DFT results

At the HSE level, monoclinic Sr2BiO3I (#11) shows a theoretical minimum direct band gap of 4.30 eV.
According to r2SCAN+U+rVV10, orthorhombic VI2 (vanadium diiodide) (#58) has a theoretical minimum direct band gap of 2.17 eV.
At the HSE level, orthorhombic K4ZnBi2 (#20) shows a theoretical minimum direct band gap of 0.98 eV.
According to GGA-PBE, triclinic NaAlH4 (sodium aluminum hydride) (#2) has a theoretical minimum direct band gap of 5.31 eV.
At the r2SCAN+rVV10 level, tetragonal KH4Cl5 (#125) shows a theoretical minimum direct band gap of 6.42 eV.
According to HSE, cubic perovskite KMgBr3 has a theoretical minimum direct band gap of 4.41 eV and a crystal density of 3.34 g cm⁻³.
At the r²SCAN level, rhombohedral SrTiN2 (#166) shows a theoretical minimum direct band gap of 0.91 eV. In experiments on SrTiN2 (P4/nmm), the band gap is 1.63 eV (polycrystal, optical absorption edge).
According to HSE, monoclinic K3Sb2(NO3)2F7 (#12) has a theoretical minimum direct band gap of 4.96 eV.
According to HSE, Li6CCl2 (Immm) has a theoretical minimum direct band gap of 1.36 eV.
At the r2SCAN+rVV10 level, Ca4SbPO (I4mm) shows a theoretical minimum direct band gap of 1.64 eV.
At the r²SCAN level, monoclinic Cs2RbSrBr5 (#11) shows a theoretical minimum direct band gap of 4.62 eV.
At the HSE level, layered perovskite K2MgF4 shows a theoretical minimum direct band gap of 8.84 eV, a crystal density of 2.82 g cm⁻³ and an E_compound − E_competing phases of -3 meV/atom. As measured, it has a density of 2.88 g/cm³ (pycnometry).
According to r2SCAN+U+rVV10, trigonal V8O7F2 (#164) has a theoretical minimum direct band gap of 2.83 eV.
According to HSE, tetragonal Ba2YBiO6 (#87) has a theoretical minimum direct band gap of 3.76 eV.
At the HSE level, t-sodium thioantimonate shows a theoretical minimum direct band gap of 3.10 eV.
According to HSE, SrI2 (Fm-3m) has a theoretical minimum direct band gap of 4.01 eV.
According to r2SCAN+U, rhombohedral IrVF6 (#148) has a theoretical minimum direct band gap of 1.48 eV.
At the r2SCANh level, orthorhombic BeIn2S4 (#62) shows a theoretical minimum direct band gap of 2.28 eV and a crystal density of 4.29 g cm⁻³.
According to HSE, orthorhombic TlBaI3 (#62) has a theoretical minimum direct band gap of 3.60 eV.
At the r2SCAN+rVV10 level, triclinic MnGa2F8 (#2) shows a theoretical minimum direct band gap of 2.58 eV.
At the HSE level, tetragonal LiBiF6 (lithium hexafluorobismuthate) (#84) shows a theoretical minimum direct band gap of 5.43 eV.
According to HSEsol, SrAg2Br4 (C2/m) has a theoretical minimum direct band gap of 3.61 eV, a crystal density of 4.75 g cm⁻³ and an E_compound − E_competing phases of 30 meV/atom.
At the r2SCAN+U level, rhombohedral Li3Cr4F12 (#148) shows a theoretical minimum direct band gap of 1.50 eV.
At the GGA-PBE level, Na3NbSe4 (R3c) shows a theoretical minimum direct band gap of 1.34 eV.
According to HSE, trigonal Na2ThP2 (#164) has a theoretical minimum direct band gap of 2.25 eV.
According to HSE, tetragonal Cu2BeO3 (#119) has a theoretical minimum direct band gap of 2.93 eV and a crystal density of 5.43 g cm⁻³.
According to r2SCAN+U, rhombohedral FeVMoO7 (#146) has a theoretical minimum direct band gap of 2.80 eV.
At the r²SCAN level, rhombohedral Ca3NiCrO6 (#167) shows a theoretical minimum direct band gap of 0.38 eV.
At the HSE level, cubic Ba2CaF6 (#225) shows a theoretical minimum direct band gap of 8.04 eV, a crystal density of 4.73 g cm⁻³ and an E_compound − E_competing phases of 307 meV/atom.
At the HSEsol level, tetragonal Zn4AsPI2 (#82) shows a theoretical minimum direct band gap of 2.46 eV, a theoretical electronic band gap Eg with SOC included of 2.27 eV, a crystal density of 4.98 g cm⁻³ and an E_compound − E_competing phases of 1 meV/atom.
At the HSE level, CsAuF4 (Immm) shows a theoretical minimum direct band gap of 5.01 eV, a crystal density of 5.48 g cm⁻³ and an E_compound − E_competing phases of 15 meV/atom.
According to r2SCAN+rVV10, monoclinic Li2CuO2 (lithium cuprate) (#14) has a theoretical minimum direct band gap of 1.19 eV.